First-principles data

Compound & Symmetry & Case & measured & Functional & Remark & Result \\
\hline
PdP3 & Im-3, #204 & - & - & r2SCAN meta-GGA & - & modulus of elasticity in shear 58 GPa; Young modulus 149 GPa \\
HfNiSn & P63mc & no spin & HfNiSn (AgAsMg type, F-43m): density 10.5 g/cm³ (powder, X-ray density) & r2SCAN meta-GGA & - & theoretical density 10.88 g cm⁻³; cohesive energy (E_coh) 5.32 eV/atom; total density of states (TDOS) at E_F 0.16 per eV per atom \\
SrFeO2Cl & Pnna, #52 & - & - & r2SCAN meta-GGA & - & computed direct gap E_g^dir 2.42 eV \\
SrLaCoO4 & Cmcm, #63 & - & - & r2SCAN+U & - & E_f -2.71 eV/atom \\
AuCN & P6mm, #183 & - & - & HSE06 hybrid DFT & - & computed band gap E_g 2.03 eV \\
CsMnP & P4/nmm, #129 & - & - & r2SCAN meta-GGA & - & E_f -0.66 eV/atom \\
LT-LiCoO2 & - & - & - & HSE06 hybrid DFT & - & computed direct gap E_g^dir 4.36 eV \\
SrNi4Si4 & I4/m, #87 & - & - & r2SCAN meta-GGA & - & theoretical density 5.40 g cm⁻³; E_hull (compound itself excluded from the hull) 4 meV per atom; cohesive energy (E_coh) 4.87 eV/atom; total density of states (TDOS) at E_F 0.15 per eV per atom \\
LaF3 & Pnma, #62 & - & LaF3 (P-3c1): volume 13.69 Å³/atom (diffraction) & r2SCAN meta-GGA & - & V/N 14.3 Å³/atom \\
BeCN2 & I-4m2, #119 & compare: structure & - & PBEsol against the same structure & - & ΔE (PBEsol) with respect to the trial's reported lower-lying structure 127 meV per atom \\
LiFe2CuAs2 & P4/nmm & - & - & r2SCAN meta-GGA & the magnetic order is undecided & net spin moment 0.86 μB/atom \\
hcp Co & P63/mmc & - & ordered moment 1.71 μB (powder, for Co), saturation magnetisation 1.79 T (hcp, 293 K) & r2SCAN meta-GGA & - & site magnetic moment (max.) 1.89 μ_B; magnetisation μ_0M 1.92 T; abs((N_↑ − N_↓)/(N_↑ + N_↓)) at E_F 68 %; FM stabilisation energy against the most favourable competing order 141 meV per magnetic atom \\